{"formula": "tetragonal AgHf", "sg": "P4/nmm", "xc": "PET-OMat (a learned potential that was trained on PBE), at its own relaxed structure and not DFT's", "formation energy [eV/atom]": -0.14}
{"formula": "orthorhombic CdDyCsSe3", "sg": "Cmcm", "xc": "r2SCANh", "formation energy [eV/atom]": -1.65}
{"formula": "rock-salt GdAs", "xc": "optB88-vdW", "formation energy [eV/atom]": -1.61, "experiment": "formation enthalpy = -74.4 kcal/mol, or -1.61 eV/atom (NaCl structure)"}
{"formula": "CsH2PO4", "sg": "P21/m", "xc": "GGA-PBEsol", "formation energy [eV/atom]": -1.92, "experiment": "formation enthalpy = -374 kcal/mol (298 K)"}
{"formula": "farringtonite Mg3P2O8", "sg": "P21/c", "xc": "vdW-DF-cx", "lattice constant a [Å]": 5.112, "lattice constant b [Å]": 8.273, "lattice constant c [Å]": 8.887, "cell angle β [degrees]": 121.19, "experiment": "a = 7.604, b = 8.239, c = 5.079 Å (farringtonite, Mg3P2O8-I, 298 K, P21/n setting, powder XRD, on the paper's own axes)"}
{"formula": "beta-MoMgO4", "xc": "vdW-DF-cx", "formation energy [eV/atom]": -2.37, "experiment": "formation enthalpy = -1400.8 kJ/mol (298 K)"}
{"formula": "cubic TiBaO3", "sg": "Pm-3m", "xc": "r2SCAN+rVV10", "volume [Å³/atom]": 12.6, "experiment": "volume = 12.86 Å³/atom (diffraction)"}
{"formula": "1T-ZrS2", "xc": "rev-vdW-DF2", "lattice constant a [Å]": 3.657, "lattice constant c [Å]": 5.820, "experiment": "a = 3.663, c = 5.827 Å (C6)"}
{"formula": "natrotantite (Ta4Na2O11)", "xc": "HSE", "lattice constant a [Å]": 6.197, "lattice constant c [Å]": 36.630, "experiment": "a = 6.208, c = 36.659 Å (hexagonal)"}
{"formula": "C15 Al2Sc", "xc": "HSE", "lattice constant a [Å]": 7.565, "experiment": "a = 7.58 Å (Cu2Mg type)"}
{"formula": "rhombohedral Fe2LuO4", "sg": "R-3m", "xc": "r²SCAN", "volume [Å³/atom]": 12.1, "experiment": "volume = 12.34 Å³/atom (diffraction)"}
{"formula": "dolomite CaMgC2O6", "xc": "HSE", "lattice constant a [Å]": 4.809, "lattice constant c [Å]": 16.091, "experiment": "a = 4.806, c = 16.006 Å (dolomite)"}
{"formula": "orthorhombic Nb2MnO6", "sg": "Pbcn", "xc": "r²SCAN", "spin moment of Mn [μB]": 4.11}
{"formula": "layered perovskite RuSr2O4", "sg": "I4/mmm", "xc": "r2SCAN+rVV10", "volume [Å³/atom]": 13.6, "experiment": "volume = 13.56 Å³/atom (diffraction)"}
{"formula": "corundum-type Ta2Mg4O9", "xc": "PBEsol, harmonic, on the crystal relaxed again in that", "remark": "without LO-TO splitting", "highest zone-center phonon [cm-1]": 801, "experiment": "highest zone-centre phonon = 823 cm⁻¹ (powder, 84 K, Raman scattering)"}
{"formula": "c-BN", "xc": "PBE+D3", "highest phonon at Γ with LO-TO splitting [cm⁻¹]": 1280, "LO phonon at Γ [cm⁻¹]": 1280, "experiment": "zone-centre LO phonon = 161.7 meV (zincblende)"}